{"compound": "o-TbMnO3", "experiment": "highest zone-centre phonon = 612.2 cm⁻¹ (powder, polarized micro-Raman at room temperature)", "method": "PBE0", "remark": "without LO-TO splitting", "highest zone-center phonon frequency [cm-1]": 682}
{"compound": "powellite (CaMoO4)", "system": "geometry: r2SCAN", "experiment": "band gap = 4.76 eV (single crystal, optical absorption edge)", "method": "r2SCAN with independent particles and HSE06's gap, where absorption reaches 1 per μm", "theoretical optical gap [eV]": 5.13}
{"compound": "orthorhombic Cs2MgSn3Se8", "space_group": "P212121", "method": "HSE", "remark": "it relaxed far from the starting structure", "formation energy [eV/atom]": -0.86}
{"compound": "monoclinic Li2In2SiS6", "space_group": "Cc", "experiment": "a = 12.074, b = 7.022, c = 12.08 Å (single crystal, 296 K, single-crystal diffraction, on the paper's own axes)", "method": "LDA", "lattice constant a [Å]": 11.901, "lattice constant b [Å]": 6.865, "lattice constant c [Å]": 11.894, "cell angle β [degrees]": 110.55}
{"compound": "α-BeO", "experiment": "formation enthalpy = -609.6 kJ/mol (wurtzite, 298 K)", "method": "B3LYP", "formation energy [eV/atom]": -3.09}
{"compound": "Sc2Al", "space_group": "P63/mmc", "method": "LAK", "spin moment of Sc [μB]": 0.27}
{"compound": "3R-ZrCl2", "space_group": "R3m", "experiment": "volume = 21.33 Å³/atom (diffraction)", "method": "vdW-DF-cx", "volume [Å³/atom]": 21.3}
{"compound": "triclinic Ba6Al4(B6O13)(B6O14)(BO3)2", "space_group": "P-1", "method": "BLYP", "lattice constant a [Å]": 7.170, "lattice constant b [Å]": 14.253, "lattice constant c [Å]": 15.006, "cell angle α [degrees]": 87.02, "cell angle β [degrees]": 88.86, "cell angle γ [degrees]": 84.19}
{"compound": "rock salt CaTe", "space_group": "Fm-3m", "method": "revPBE", "isotropic shear modulus [GPa]": 22.1, "isotropic Young's modulus [GPa]": 54.6, "isotropic Poisson's ratio": 0.234, "elastic constant C11 [GPa]": 74.1, "elastic constant C12 [GPa]": 14.3, "elastic constant C13 [GPa]": 14.3}
{"compound": "1T-TiSe2", "space_group": "P-3m1", "method": "GGA-PBE", "remark": "without LO-TO splitting", "highest zone-center phonon frequency [cm-1]": 287}
{"compound": "rock-salt EuSe", "space_group": "Fm-3m", "experiment": "bulk modulus = 53 GPa (cubic)", "method": "revPBE+D3", "bulk modulus [GPa]": 48}
{"compound": "tetragonal KAg2SbS4", "space_group": "I-42m", "experiment": "a = 6.886, c = 8.438 Å (crystal structure determination)", "method": "RPBE", "lattice constant a [Å]": 6.864, "lattice constant c [Å]": 9.661}